DFT results

ZrSi2GeO8 (space group P-1) was studied in PBE0, where its calculated smallest direct gap equals 5.201 eV. A two-dimensional crystal of WSeS (tungsten sulfoselenide) was studied in HSE06, where its calculated smallest direct gap equals 2.128 eV. triclinic SnGeSi2O8 (space group P1, triclinic) was studied in HSE06@PBE, where its calculated smallest direct gap equals 4.897 eV. α-quartz silica (-0.5% biaxial strain in the (0001) plane) was studied in LDA, where its calculated smallest direct gap equals 6.064 eV. When unstrained SiO2 (P42/mnm) is measured, the optical gap is 8.75 eV (single crystal, 290 K, optical absorption threshold). Within HSE06@PBE, monoclinic SnSi7C8 (space group Cm, monoclinic) (+4.5% shear strain between [001] and [010]) is found to have a calculated smallest direct gap of 2.584 eV. monoclinic SnSi4 (space group Cm, monoclinic) (-0.5% biaxial strain in the (010) plane) was studied in WC, where its calculated smallest direct gap equals 0.454 eV. tetragonal ZrHfO4 (space group P-4m2, tetragonal) (at 12 GPa) was studied in HSE06@PBE, where its calculated smallest direct gap equals 6.421 eV. Within r²SCAN, monoclinic HgZn3S4 (space group Pm, monoclinic) (+2% biaxial strain in the (010) plane) is found to have a calculated smallest direct gap of 1.359 eV.